Relaxed structures from a DFT study of interstitial Cr in Si (Fd-3m)

They can include metastable forms and reference structures, such as a clean host or a free molecule. Learned potentials proposed many of the starting structures, and made any amorphous part.

A periodic cell (CrSi54, net moment 4 μB), relaxed in DD-RSH-CAM:
55
Lattice="8.1665 -8.1665 0 8.1665 0 8.1665 0 -8.1665 8.1665" pbc="T T T"
Si 7.481 -6.119 2.039
Si 4.769 -3.408 2.04
Si 1.999 -0.724 1.989
Si 8.847 -10.209 3.421
Si 6.127 -7.489 3.406
Si 3.399 -4.763 3.406
Si 7.483 -8.846 4.762
Si 4.764 -6.125 4.753
Si 10.179 -6.121 4.753
Si 2.044 -3.405 4.762
Si 7.485 -3.403 4.757
Si 4.767 -0.706 4.754
Si 8.848 -12.927 6.135
Si 6.128 -10.209 6.136
Si 11.565 -10.209 6.137
Si 3.403 -7.485 6.128
Si 8.844 -7.491 6.137
Si 6.124 -4.765 6.128
Si 7.488 -11.568 7.48
Si 10.204 -8.85 7.481
Si 4.764 -8.844 7.476
Si 2.045 -6.124 7.477
Si 7.483 -6.126 7.478
Si 12.93 -6.126 7.503
Si 4.763 -3.407 7.477
Si 10.173 -3.369 7.518
Si 7.521 -0.716 7.518
Si 8.843 -15.634 8.852
Si 6.13 -12.924 8.85
Si 11.564 -12.926 8.852
Si 3.422 -10.213 8.851
Si 8.845 -10.21 8.852
Si 14.269 -10.203 8.852
Si 6.129 -7.492 8.853
Si 11.562 -7.495 8.85
Si 8.852 -4.785 8.853
Si 10.206 -11.568 10.197
Si 7.488 -8.849 10.198
Si 12.923 -8.843 10.207
Si 4.764 -6.125 10.18
Si 10.213 -6.134 10.206
Si 7.529 -3.359 10.151
Si 11.496 -15.724 11.515
Si 14.366 -12.859 11.512
Si 8.845 -12.92 11.571
Si 6.135 -10.208 11.571
Si 11.558 -10.21 11.572
Si 8.847 -7.498 11.572
Cr 12.933 -14.288 12.912
Si 12.927 -11.544 12.919
Si 10.21 -8.847 12.923
Si 7.513 -6.13 12.919
Si 8.847 -10.209 14.289
Si 14.355 -15.718 14.369
Si 11.503 -12.868 14.369

A periodic cell (CrSi54, net moment 2 μB), relaxed in DD-RSH-CAM:
55
Lattice="8.1665 -8.1665 0 8.1665 0 8.1665 0 -8.1665 8.1665" pbc="T T T"
Si 7.477 -6.119 2.045
Si 4.769 -3.393 2.047
Si 2.005 -0.707 2.01
Si 8.844 -10.21 3.427
Si 6.123 -7.493 3.408
Si 3.404 -4.757 3.406
Si 7.476 -8.857 4.768
Si 4.763 -6.125 4.753
Si 10.177 -6.104 4.766
Si 2.05 -3.395 4.767
Si 7.483 -3.393 4.754
Si 4.788 -0.68 4.769
Si 8.845 -12.924 6.13
Si 6.118 -10.231 6.135
Si 11.572 -10.188 6.133
Si 3.404 -7.492 6.122
Si 8.845 -7.496 6.131
Si 6.123 -4.76 6.12
Si 7.486 -11.574 7.485
Si 4.765 -8.855 7.47
Si 10.207 -8.845 7.485
Si 2.045 -6.123 7.468
Si 7.482 -6.126 7.467
Si 12.929 -6.123 7.481
Si 4.764 -3.395 7.469
Si 10.16 -3.358 7.536
Si 7.53 -0.723 7.535
Si 11.561 -12.916 8.832
Si 6.134 -7.503 8.831
Si 8.851 -15.621 8.858
Si 6.12 -12.923 8.855
Si 3.418 -10.2 8.86
Si 8.847 -10.21 8.851
Si 14.271 -10.215 8.86
Si 11.572 -7.494 8.853
Si 8.843 -4.799 8.858
Si 4.768 -6.125 10.122
Si 10.205 -11.571 10.193
Si 12.924 -8.855 10.215
Si 7.492 -8.847 10.19
Si 10.219 -6.132 10.211
Si 7.52 -3.379 10.173
Si 11.525 -15.681 11.494
Si 14.335 -12.905 11.498
Si 8.843 -12.915 11.567
Si 6.135 -10.19 11.568
Si 11.559 -10.229 11.573
Si 8.851 -7.505 11.565
Cr 12.933 -14.289 12.927
Si 12.909 -11.571 12.94
Si 10.213 -8.856 12.92
Si 7.521 -6.146 12.927
Si 8.846 -10.206 14.288
Si 14.373 -15.719 14.375
Si 11.481 -12.865 14.379
